Calculated properties

HSEsol run on Nb3As (Pm-3n, cubic) finished: lowest ω_opt(Γ) (< 0 if imaginary) = 120.4 cm^-1
AM05+U run on AgCuBr6 (P312, trigonal) (remark: doubtful: it relaxed to a cell whose proportions differ from the given one's by over 8%) finished: DOS within ~0.2 eV of EF = 1.080 states/eV per atom
PBEsol on HSE06 bands with spin–orbit coupling run on GaAl2N3 (P-3m1, trigonal), +2% uniaxial deformation along [11-20] finished: μn (directional avg., T = 300 K) = 503.6 cm²/(V s), longitudinal electron mobility (parallel to stress, 300 K) = 586.5 cm²/(V s), μn (⊥ stress, avg., 300 K) = 462.2 cm²/(V s), hole mobility μh at 300 K (averaged over directions) = 67.71 cm²/(V s), hole mobility parallel to the applied stress at 300 K = 12.91 cm²/(V s), 300 K mobility of holes averaged over directions perpendicular to the stress = 95.11 cm²/(V s)
LDA run on diamond cubic elemental silicon (Fd-3m, cubic) finished: volume = 20 A^3/atom; vs experiment: volume = 20.02 Å³/atom (diffraction)
PBEsol run on YGaN2 (P2/m) finished: K0 = 174 GPa
HSE06 run on SnSb2O6 (C2/c) finished: volume = 13 A^3/atom
v2-sregTM run on Cu3SbS4 (P-43m, cubic), +1.2% uniaxial deformation along [111] finished: DOS within ~0.2 eV of EF = 0.256 states/eV per atom
SevenNet-l3i5 (machine-learned potential) run on Sr2PtH4 (I4/mmm, tetragonal) finished: lowest ω_opt(Γ) (< 0 if imaginary) = 64.55 cm^-1
rVV10 run on Ge3In2S6 (R3m, rhombohedral) finished: lowest ω_opt(Γ) (< 0 if imaginary) = 28.33 cm^-1
LDA run on C (Fd-3m), +2.4% uniaxial strain along [111] finished: volume = 6 A^3/atom; vs experiment: unstrained C (Fd-3m): volume = 5.67 Å³/atom (323 K, diffraction)
EAM (force field) run on L12-ordered Pt3Ni (remark: without LO-TO splitting) finished: top zone-centre optical mode = 200 cm^-1
PBEsol run on Pb6Bi3IBr2 (C2/m, monoclinic) finished: lowest ω_opt(Γ) (< 0 if imaginary) = 17.79 cm^-1